Compound  Space group  Case  Method  Volume [Å³ per atom]  expt.
NbTaSi  I4/mmm, no. 139  -  DFT (r2SCAN)  16.7  -
Mg4TaNbN6  Cm, no. 8  at 7.5 GPa  DFT (PBEsol)  11.6  -
CsRbH2Se2  P1, no. 1  -  AM05  32.6  -
palladium monotelluride  Cmcm, no. 63  -  DFT (PBEsol)  22.4  PdTe (P63/mmc): volume = 21.17 Å³/atom (diffraction)
Ca3Ga3Ge2SbO14  P321, no. 150  -  hybrid DFT (HSE06)  12.8  -
Ir2B  P63/mmc  -  DFT (r2SCAN)  11.8  -
Mg3BeTe4  P-43m, no. 215  -  BLYP  32.5  -
CsKRb2Li4Te4  I4mm, no. 107  -  optPBE-vdW  33.0  -
YPdLi4  F-43m, no. 216  -  PET-MAD-S 1.6 (machine-learned potential)  17.0  -
Cs2MoCl4Br2  I4/mmm, no. 139  -  DFT (r2SCAN)  32.9  -
SrMg2H6  P-31m  -  optPBE-vdW  13.2  -
Cs2MgI3Cl  Immm, no. 71  -  PET-OMAD-S (machine-learned potential)  39.9  -